Crystal & Space group & Case & Theory & Result & experimental value \\
\hline
Lu₄O₅ & Pbca & - & r2SCAN meta-GGA & net moment 0.00 μB per atom & - \\
boron suboxide (B₆O) & R-3m & - & r2SCAN meta-GGA & bulk modulus 237 GPa & bulk modulus = 181 GPa \\
La₂WO₇ & P2₁ & - & r²SCAN+rVV10 & volume 12.8 Å³ per atom & - \\
Cu4MgO3 & C2/c & - & r2SCAN meta-GGA & energy of formation -1.02 eV per atom & - \\
LiNa₄H₅ & Immm & - & r2SCAN meta-GGA & volume 12.7 Å³ per atom & - \\
Be₇Si₂O₁₁ & P2₁ & - & r2SCAN meta-GGA & density 3.03 g/cm³; energy above competing phases 69 meV/atom; cohesive energy 6.27 eV/atom & - \\
Cr5Ge & Cmmm & - & r2SCAN meta-GGA & largest atomic moment 2.97 μB; magnetisation 0.00 T; size of the spin polarisation at Fermi level 0.00 %; lead of parallel spins over the best other order -197 meV per magnetic atom & - \\
MnLiAs & P4/nmm & (101) slab & r²SCAN+rVV10 & surface energy 0.73 J/m² & - \\
Ruddlesden-Popper ZrSr₂O₄ & - & - & r2SCAN meta-GGA & density 5.07 g/cm³; energy above competing phases 34 meV/atom; cohesive energy 6.33 eV/atom & - \\
RuPS & P2₁/c & no spin & r²SCAN+rVV10 & volume 15.1 Å³ per atom & - \\
CsAg5Te3 & P42/mnm & - & HSEsol & volume 26.8 Å³ per atom & volume = 27.51 Å³/atom (diffraction) \\
CoLi₂P₄O₁₂ & Pbcn & - & HSE06 hybrid DFT & calculated least direct gap 5.04 eV; density 2.78 g/cm³; energy above competing phases 16 meV/atom & - \\
PtSi₂As₄ & R-3m & - & r²SCAN+rVV10 & density 6.06 g/cm³; energy above competing phases 141 meV/atom; cohesive energy 4.18 eV/atom; states at Fermi level 0.09 per eV per atom & - \\
TaBaO₃ & Pm-3m & - & DFT (PBEsol) & net moment 0.00 μB per atom & - \\
ZrScCuS₄ & Imma & (110) slab & r2SCAN meta-GGA & ionization potential 5.58 eV & - \\
TiVO4(NO3) & P21/m & - & r²SCAN+rVV10 & calculated least direct gap 2.41 eV & - \\
CoSbO3 & P21/c & - & r²SCAN+U+rVV10 & volume 12.3 Å³ per atom & - \\
VMgO₂ & I4₁/amd & (100) slab & r2SCAN meta-GGA & ionization potential 1.65 eV & - \\
MgZnTc2O6 & R3 & - & r2SCAN meta-GGA & net moment 0.00 μB per atom & - \\
Fe₅MnB₃ & I4/mcm & - & r2SCAN meta-GGA & largest atomic moment 2.96 μB; magnetisation 1.64 T; size of the spin polarisation at Fermi level 62 %; lead of parallel spins over the best other order 74 meV per magnetic atom & - \\
AlFe₃Mn₈Li₄O₁₆ & Pmmm & - & r²SCAN+U & gain of the lowest order found, collinear or not, over the try's own 0.0 meV per magnetic atom; gain of a non-collinear order with the crystal held 0.0 meV per magnetic atom; gain of a non-collinear order over the lowest collinear one 0.0 meV per magnetic atom; gain of a non-coplanar order over the lowest flat or collinear one 0.0 meV per magnetic atom; lead of the lowest order, collinear or not, over parallel spins 46 meV per magnetic atom; magnetisation with spins free to turn 0.11 T & - \\
Cu₃GdO₃ & R-3c & - & r2SCAN meta-GGA & density 7.05 g/cm³; energy above competing phases 97 meV/atom; cohesive energy 5.02 eV/atom & - \\
SnCa₂S₄ & P2₁/m & - & r²SCAN+rVV10 & density 3.37 g/cm³; energy above competing phases 239 meV/atom; cohesive energy 4.29 eV/atom & SnCa2S4 (orthorhombic, Pnma): density = 2.9256 g/cm³ (calculated from X-ray cell) \\
W5Mo & Cmmm & - & r²SCAN+DMFT at 600 K with a fixed double counting, paramagnetic & paramagnet's gap by DMFT 0.0 eV; mass enhancement by DMFT 1.01; electronic heat capacity coefficient γ by DMFT, per formula unit 6.2 mJ/(mol K²); largest instantaneous local moment along one axis by DMFT 1.69 μB; paramagnet's largest lasting local moment along one axis by DMFT 0.00 μB & - \\